Computed values

rVV10 gives body-centered cubic vanadium a bulk modulus B$_0$ of 185 GPa. Experiment gives it a bulk modulus of 161.9 GPa (298 K).
LAK predicts that cubic cobalt(II,III) oxide has a bulk modulus B$_0$ of 221 GPa. As measured, it has a bulk modulus of 190.5 GPa (polycrystal, 295 K, resonant ultrasound spectroscopy).
RPA gives rhodochrosite (MnCO3) (space group R-3c) (on the r2SCAN+U structure) (remark: Reuss's bound; only a stand-in for this quantity) a bulk modulus B$_0$ of 110 GPa. In experiments on it, the bulk modulus is 107 GPa.
r2SCAN+rVV10 predicts that TiOCl (space group Pmmn) has a bulk modulus B$_0$ of 42 GPa. In the lab, it shows a bulk modulus of 31 GPa (orthorhombic layered oxyhalide, ambient-pressure phase, 300 K, synchrotron x-ray powder diffraction).
BLYP predicts that akermanite dicalcium magnesium disilicate has a bulk modulus B$_0$ of 81 GPa. As measured, it has a bulk modulus of 93.5 GPa (powder, synchrotron X-ray diffraction).
r²SCAN gives forsterite (magnesium orthosilicate) a bulk modulus B$_0$ of 134 GPa. When it is measured, the bulk modulus is 129.5 GPa (295 K, Voigt-Reuss-Hill average of measured elastic constants).
vdW-DF-cx predicts that D03 GaFe$_3$ has a bulk modulus B$_0$ of 197 GPa.
PBE+U predicts that FeCaSi$_2$O$_6$ hedenbergite has a bulk modulus B$_0$ of 95 GPa. In the lab, it shows a bulk modulus of 120 GPa (hedenbergite, single crystal, 298 K, adiabatic).
revPBE+D3 predicts that L12 Cu3Au (space group Pm-3m) has a bulk modulus B$_0$ of 178 GPa. In the lab, it shows a bulk modulus of 152 GPa.
rVV10 gives CaTi2O4-type magnesium chromite a bulk modulus B$_0$ of 187 GPa. Experiment gives MgCr2O4 (Cmcm) a bulk modulus of 185.4 GPa (with its pressure derivative fixed at 4, by x-ray diffraction under pressure).
r2SCAN+D3 predicts that A-lanthanum oxide has a bulk modulus B$_0$ of 125 GPa. Measurements on it find a bulk modulus of 113 GPa (A-type hexagonal).
r2SCAN0 predicts that Mg$_7$Si$_4$O$_{16}$H$_2$ (space group C2, monoclinic) has a bulk modulus B$_0$ of 154 GPa. Experiment gives Mg1.75SiH0.5O4 (alloy, hydrous wadsleyite, Imma) a bulk modulus of 153 GPa (single crystal, isothermal, K' fixed at 4, high-pressure X-ray diffraction).
GGA-PBE predicts that hcp rhenium has a bulk modulus B$_0$ of 367 GPa. In experiments on it, the bulk modulus is 372 GPa (298 K, isothermal).
vdW-DF3-opt2 predicts that AlB2-type tantalum diboride has a bulk modulus B$_0$ of 311 GPa. As measured, TaB2 (P6/mmm) has a bulk modulus of 336.3 GPa (AlB2-type hexagonal, powder, equation of state from high-pressure X-ray diffraction).
optB88-vdW gives cubic perovskite potassium niobate a bulk modulus B$_0$ of 183 GPa. In experiments on KNbO3 (perovskite, Amm2), the bulk modulus is 138 GPa.
revPBE+D3 gives chalcopyrite zinc tin phosphide a bulk modulus B$_0$ of 75 GPa. Experiment gives it a bulk modulus of 69.4 GPa (chalcopyrite, 298 K).